MgZrPd2 (space group P4/mmm), (110) surface, 6.8 Å film by hybrid DFT (HSE06) -> calculated band-gap energy 0.00 eV
zirconium titanium molybdenum nitride (ZrTi2MoN2) (space group P2/m), B substitutional on N (B_N) (next to 4 Ti and 2 Zr), sublattice concentration 1/8 by HSEsol -> electronic density of states near the Fermi level (within about 0.4 eV) 0.395 states/eV per atom
BaSrF2 (space group R-3m), (11-20) surface, 6.6 Å film by r2SCAN+SOC -> electronic density of states near the Fermi level (within about 0.2 eV) 0.316 states/eV per atom
Nb2MoCrN4 (space group C2/m), neutral N interstitial, 32-atom cell, from the pure elements by r2SCAN+rVV10 -> formation enthalpy 2.58 eV
ZrPtZn2 intermetallic (space group F-43m), (110) face, film thickness 6.7 Å by hybrid DFT (HSE06) (remark: doubtful: it includes the strain energy of another functional's geometry) -> surface energy γ 1.51 J/m^2
B2NP (space group P-4m2) by GFN1-xTB (tight binding) -> calculated maximum gap around the Fermi energy 2.512 eV, calculated electronic gap between occupied and empty levels 2.512 eV
Ti2MoGe2Si4, thin (001)-oriented layer, about 13 Å thick, orientation given in the ordered crystal's axes, with nickel in place of the outermost silicon by hybrid DFT (HSE06) -> calculated band-gap energy 0.00 eV
ScTiCo4Ga6 intermetallic (space group Amm2) by MACE-MPA-0 (machine-learned potential) -> formation energy per atom -0.36 eV atom⁻¹
Cs2OsCl5Br (space group I4mm), (100) face, film thickness 14.6 Å by hybrid DFT (HSE06) -> calculated band-gap energy 1.33 eV
Co2PtCu5 intermetallic (space group Cmmm), Mn substitutional on Co (Mn_Co) (next to 2 Co and 10 Cu), sublattice concentration 1/8 by DFT (r2SCAN) -> lattice parameter a 5.147 angstrom, lattice constant b 7.330 angstrom, c-axis lattice parameter 5.146 angstrom, average distance from the dopant site to its 12 nearest neighbors 2.593 angstrom, volumetric strain based on volume per atom 0.648 %
TlGeI3 (space group Pnma) by hybrid DFT (HSE06) -> calculated band-gap energy 2.63 eV
TaRuCoGa intermetallic (space group F-43m), (110) face, film thickness 4.3 Å by hybrid DFT (HSE06) -> net spin moment 0.16 μB/atom
CaRuO4 (space group I41/amd) by SOGGA -> maximum local spin moment 0.976 μ_B
LaZnAl intermetallic (space group C2/m), (100) face, film thickness 7.6 Å by DFT (r2SCAN) -> average nearest-neighbour interatomic distance 2.759 angstrom, slab thickness between the outermost nuclei 6.510 angstrom, shortest interatomic distance d_min 2.606 angstrom
Mg10Zn2Sc intermetallic (space group P1), two dopants in close proximity by DFT-LDA -> electronic density of states near the Fermi level (within about 0.4 eV) 0.414 states/eV per atom, defect pairing energy (negative when pairing is favourable) 0.126 eV
Al7PSb6 (space group I-4m2) by DFT (r2SCAN) -> lattice parameter a 4.300 angstrom, c-axis lattice parameter 42.45 angstrom
magnesium zinc tin oxide (MgZnSnO4) (space group Cm), neutral missing Mg atom (V_Mg) (6-fold site), supercell of 28 atoms by DFT (r2SCAN) -> mean outward displacement of first-shell atoms from the defect site 0.146 angstrom, largest atomic shift in the host crystal 0.213 angstrom
Hf2ZrTiPt4S16 (space group C2/m) by rev-vdW-DF2 -> harmonic average of the effective mass of holes over crystal directions 0.569 m_e
AgCuAu2Sn2 intermetallic (space group Cmme) by HSEsol -> electronic density of states near the Fermi level (within about 0.4 eV) 0.273 states/eV per atom
Tl6SI4 (space group P4/mnc) by DFT (r2SCAN) -> lattice parameter a 9.333 angstrom, c-axis lattice parameter 9.801 angstrom [observed: a = 9.176, c = 9.588 Å (293 K, diffraction)]
USb2O6 (space group C2/m), sheet, 2 layers by TASK -> ionisation energy 6.16 eV
KClF2 (space group R-3m) by DFT-LDA -> mean atomic volume 21.0 Å³/atom
Ge2Si9C (space group Cm), neutral missing Si atom (V_Si) (site 2 of 5), 48-atom supercell, referenced to the pure elements by DFT (PBEsol) (remark: doubtful) -> formation enthalpy 1.97 eV
YZn12 intermetallic (space group C2/m), Ga substitutional on Zn (Ga_Zn) (site 3 of 3), sublattice concentration 1/24 by r2SCAN+SOC -> electronic density of states near the Fermi level (within about 0.4 eV) 0.199 states/eV per atom
barium platinum sulfide (Ba6PtS5) (space group C2/m), neutral missing S atom (V_S) (site 3 of 3), 36-atom supercell, referenced to the pure elements by hybrid DFT (HSE06) (remark: doubtful: it includes the strain energy of another functional's geometry) -> formation enthalpy 4.81 eV
BiSb3Se4Te2 (space group Cm), 2D slab, 1L by HLE17 (remark: doubtful) -> electron affinity χ 5.75 eV
USAs (space group P4/nmm), neutral missing S atom (V_S), supercell of 24 atoms by DFT (PBEsol) -> electronic density of states near the Fermi level (within about 0.4 eV) 1.765 states/eV per atom, spin polarization near the Fermi level 66.75 %, total spin magnetic moment of the cell 18.71 μ_B, maximum local spin moment 1.981 μ_B
In3GaBi4 intermetallic (space group P-43m), Sn substitutional on Ga (Sn_Ga), sublattice concentration 1/4 by DFT-LDA -> electronic density of states near the Fermi level (within about 0.4 eV) 0.473 states/eV per atom
TiTe (space group P4/nmm), sheet, 4 layers by r2SCAN+D3(BJ) -> energy of cleavage 0.69 J/m^2
B2 TiRu (space group Pm-3m), Nb substitutional on Ti (Nb_Ti), sublattice concentration 1/16 by DFT (r2SCAN) -> lattice parameter a 3.073 angstrom, average distance from the dopant site to its 8 nearest neighbors 2.672 angstrom, volumetric strain based on volume per atom 0.557 %
LuCu2Si2 (space group I4/mmm) by DFT (PBEsol) -> electronic density of states near the Fermi level (within about 0.2 eV) 0.205 states/eV per atom
karrooite (MgTi2O5), Na substitutional on Mg (Na_Mg), sublattice concentration 1/6 by r2SCAN+D3(BJ)-ATM -> total spin magnetic moment of the cell 0.999 μ_B, maximum local spin moment 0.108 μ_B